Calculated properties

According to r²SCAN+D4, lanthanum silicide (La3Si2) [P4/mbm, tetragonal] has a total magnetic moment per atom of 0.14 Bohr magnetons per atom.

According to r²SCAN-L, pyrite-type nickel disulfide (remark: in its own antiferromagnetic order) has a total magnetic moment per atom of 0.00 Bohr magnetons per atom.

At the PBEsol level, gadolinium orthoferrite perovskite (remark: in its own antiferromagnetic order) shows a total magnetic moment per atom of 0.00 Bohr magnetons per atom. Measurements on GdFeO3 (Pnma) find a saturation moment per atom of 0.0098 μB (orthoferrite, in a saturating field, weak ferromagnetic moment of canted antiferromagnet).

According to LDA, BiCu3O2(SeO3)2Cl francisite (remark: in its own antiferromagnetic order) has a total magnetic moment per atom of 0.00 Bohr magnetons per atom.

At the HSEsol level, TiCoSn intermetallic [F-43m, cubic] shows a total magnetic moment per atom of 0.15 Bohr magnetons per atom. When it is measured, the saturation moment per atom is 0.119 μB (C1_b half-Heusler).

At the rVV10 level, CeAl2 [Fd-3m] shows a total magnetic moment per atom of 0.30 Bohr magnetons per atom.

At the revPBE+D3 level, neodymium nickel boride (Nd3Ni13B2) [P6/mmm, hexagonal] (remark: in its own antiferromagnetic order; 4f moments left out) shows a total magnetic moment per atom of 0.00 Bohr magnetons per atom. Experiment gives Nd3Ni13B2 (phase not stated) a saturation moment per atom of 0.381 μB (4.2 K, at 9 T).

According to MS2, inverse Heusler Fe2CoSi has a total magnetic moment per atom of 1.25 Bohr magnetons per atom. Measurements on it find a saturation moment per atom of 1.3 μB (polycrystal, 1.8 K, SQUID magnetometry).

At the LAK level, ytterbium hexaboride [Pm-3m, cubic] shows a total magnetic moment per atom of 0.00 Bohr magnetons per atom.

According to r²SCAN+D4, cerium nitride [Fm-3m, cubic] has a total magnetic moment per atom of 0.34 Bohr magnetons per atom.

According to r²SCAN+rVV10, Sc5Sn3 intermetallic [P6_3/mcm, hexagonal] has a total magnetic moment per atom of 0.00 Bohr magnetons per atom.

According to vdW-DF2, tetragonal Heusler Rh2FeSn has a total magnetic moment per atom of 0.98 Bohr magnetons per atom. Experimentally, it has a saturation moment per atom of 0.925 μB.

According to r²SCAN+D4, manganese tetraboride [P2_1/c, monoclinic] (remark: in its own antiferromagnetic order) has a total magnetic moment per atom of 0.00 Bohr magnetons per atom.

According to revTPSS, spinel cadmium chromium sulfide has a total magnetic moment per atom of 0.86 Bohr magnetons per atom. When it is measured, the net moment is 0.857 μB/atom (at 2 K, by SQUID magnetometry, on a single crystal).

At the OFR2 level, shandite Co3Sn2S2 shows a total magnetic moment per atom of 0.14 Bohr magnetons per atom. As measured, it has a saturation moment per atom of 0.1286 μB (single crystal, 2 K, SQUID magnetometry).

At the PBE+U level, copper cobalt tin sulfide [I-42m, tetragonal] (remark: in its own antiferromagnetic order) shows a total magnetic moment per atom of 0.00 Bohr magnetons per atom.

At the optB88-vdW level, Heusler Co2TiAl shows a total magnetic moment per atom of 0.25 Bohr magnetons per atom. Experiment gives it a saturation moment per atom of 0.175 μB (L2_1).

According to revPBE, URu2Si2 [I4/mmm] (remark: in its own antiferromagnetic order) has a total magnetic moment per atom of 0.00 Bohr magnetons per atom.

At the revPBE level, double perovskite Ba2CoWO6 (remark: in its own antiferromagnetic order) shows a total magnetic moment per atom of 0.00 Bohr magnetons per atom. Experiment gives it a saturation moment per atom of 0.21 μB (in a saturating field, 1.6 K, pulsed-field magnetization).

According to revPBE, sodium iridate [C2/m, monoclinic] (remark: in its own antiferromagnetic order) has a total magnetic moment per atom of 0.00 Bohr magnetons per atom.

According to BEEF-vdW, rutile-type chromium dioxide has a total magnetic moment per atom of 0.67 Bohr magnetons per atom. When it is measured, the saturation moment per atom is 0.667 μB (tetragonal, low temperature).

At the HSE06 level, CuSO4 [Pnma] (remark: in its own antiferromagnetic order) shows a total magnetic moment per atom of 0.00 Bohr magnetons per atom.

At the optB86b-vdW level, manganese tantalum oxide (Mn3Ta2O8) [I4_1/a, tetragonal] (remark: in its own antiferromagnetic order) shows a total magnetic moment per atom of 0.00 Bohr magnetons per atom.

At the HSE06 level, potassium blue bronze (K3Mo10O30) shows a total magnetic moment per atom of 0.02 Bohr magnetons per atom.